cubic Ba2MoNbO6 (#225) (at 5 GPa) was studied in MS-PBEl (remark: not the ground state; doubtful), where its atomic volume equals 13 Å^3/atom.

Experimentally, OPb (orthorhombic, Pbcm) at ambient pressure has a band gap of 2.7 eV (indirect). massicot (OPb) (at 4 GPa) was studied in hybrid DFT (HSE06), where its theoretical band gap equals 2.8 eV.

Within mBEEF, rhombohedral PbS5Sn4 (#166) is found to have a theoretical band gap of 0.0 eV.

Within PBEsol+DMFT, AgCuBr6 (R-3) is found to have a theoretical band gap of 0.0 eV.

cubic LiPbRhTi (#216) was studied in hybrid DFT (HSE06), where its crystallographic density Dx equals 9.590 g/cc, its average nearest-neighbour interatomic distance equals 2.738 Å, its cell length a equals 6.323 Å and its ⟨d⟩ from the Ti site to its 8 NNs equals 2.738 Å.

Experiment gives S3Ti (P21/m) a volume of 18.12 Å³/atom (293 K, diffraction). Within rev-vdW-DF2, monoclinic S3Ti (#11) is found to have an atomic volume of 18 Å^3/atom.

Zn6GaAl (Cmmm) (P4/mmm order) was studied in DFT-PBEsol, where its cell length a equals 5.484 Å, its lattice constant b equals 5.539 Å, its unit cell dimension c equals 7.820 Å, its crystallographic density Dx equals 6.837 g/cc and its average nearest-neighbour interatomic distance equals 2.742 Å.

orthorhombic MoN (#62) was studied in MGGAC, where its DOS near EF (about ±0.2 eV) equals 0.361 states/eV per atom.

trigonal Ge3Si (#156) (+3% biaxial strain in the (0001) plane) was studied in DFT (LDA), where its theoretical band gap equals 0.0 eV.

Within HSE12s, AuAg2In4 (C2/m) is found to have a DOS near EF (about ±0.2 eV) of 0.340 states/eV per atom.

Within DFT (r2SCAN), monoclinic As2La8S3Sb3 (#12) (-0.5% uniaxial strain along [001]) is found to have a DOS near EF (about ±0.4 eV) of 0.372 states/eV per atom, a strain energy of 0.201 meV per atom and a tension-positive uniaxial stress of -0.415 GPa.

monoclinic Al6AsGa2N4Sb3 (#8) (+4.5% uniaxial strain along [010]) was studied in hybrid DFT (HSE06), where its theoretical band gap equals 0.0 eV.

orthorhombic AlGaIn2N4 (#44) was studied in DFT-PBEsol, where its hole conductivity effective mass (directional harmonic mean) equals 0.713 m0.

CsRbAg2Br6 (P4/mmm) (P4/mmm order with 33% unlike pairs) was studied in PET-OMat-S (machine-learned potential) (remark: doubtful: the cells may differ in a second way, such as a distortion that only some of them made, so their differences needn't come from the stated change), where its ΔE relative to the I-4m2 configuration equals 6.514 meV per atom.

Within DFT-PBEsol, HfMnRhRu (P-42m) is found to have a DOS near EF (about ±0.4 eV) of 0.600 states/eV per atom, a spin polarization ratio near the Fermi energy of 56.56 % and a maximum local spin moment of 3.602 μ_B.

tetragonal Al3Ba2Cd4Mg (#115) was studied in MACE-MPA-0 (machine-learned potential), where its E_f equals -0.2 eV/atom.

tetragonal Ba2O8Pb4Ti (#139) was studied in hybrid DFT (HSE06), where its theoretical minimum direct band gap equals 1.327 eV and its optical transition energy (median) equals 5.276 eV.

Within DFT-PBEsol, hexagonal HgS2Zn (#186) is found to have a hole conductivity effective mass (directional harmonic mean) of 0.162 m0, a G_Hill of 22.70 GPa, a VRH Young's modulus of 61.18 GPa, a single-crystal elastic constant C11 of 92.44 GPa and a single-crystal elastic constant C12 of 51.16 GPa.

Within r²SCAN+D3(BJ), monoclinic C18H10F2N2 (#14) (remark: doubtful) is found to have an effective mass of electrons of 2.73 m0.

InAl4P4As (I-4) was studied in RS-DDH, where its theoretical band gap equals 2.3 eV.

Within DFT (r2SCAN), cubic MnTiV2 (#225) (on the lattice of TiV2Mo) (remark: doubtful) is found to have a theoretical band gap of 0.0 eV.

orthorhombic CCl2F2 (#43) was studied in HSE06+D3(BJ), where its theoretical band gap equals 7.4 eV.

Within MACE-MPA-0 (machine-learned potential), hexagonal BaO4Sn3 (#190) is found to have a minimum optical phonon frequency ω_min at the Γ point (imaginary modes negative) of 50.79 cm⁻¹.

Experiment gives Cr2B (I4/mcm) a volume of 9.67 Å³/atom (diffraction). Cr2B (Fddd) was studied in SevenNet-l3i5 (machine-learned potential), where its atomic volume equals 9 Å^3/atom.

Within SevenNet-0 (machine-learned potential), tetragonal FH5K2Sn (#107) is found to have a bulk elastic modulus of 15 GPa.

Within DFT-PBEsol, Ni3Te4 (R-3m) is found to have an atomic volume of 20 Å^3/atom.

Within PET-OMat-S (machine-learned potential), orthorhombic Co3CuHf8 (#21) is found to have a G_Hill of 17.80 GPa, a VRH Young's modulus of 50.90 GPa, a Poisson's ratio from the Hill-averaged bulk and shear moduli of 0.430, a speed of sound (longitudinal, polycrystalline) of 3.371 km s⁻¹, a polycrystalline transverse sound velocity of 1.180 km s⁻¹ and a θD^el of 152.2 K.

trigonal HfO6Pd2 (#162) was studied in DFT (r2SCAN), where its bulk elastic modulus equals 227 GPa.

monoclinic PtSSe3Zr (#6) was studied in rVV10 (remark: doubtful: the gap is so narrow that the bands may be crossed or inverted), where its theoretical minimum direct band gap equals 0.490 eV.

orthorhombic Ta3W (#71) (+3.6% shear strain between [100] and [010]) was studied in HSE12s+SOC, where its theoretical band gap equals 0.0 eV.

Within DFT-PBEsol, Zr8V (I4/mmm) is found to have an atomic volume of 21 Å^3/atom.

orthorhombic CuIr4Ni3 (#25) was studied in TM (remark: doubtful: it includes the strain energy of another functional's geometry), where its ΔE relative to the Fmm2 configuration equals -0.469 meV per atom.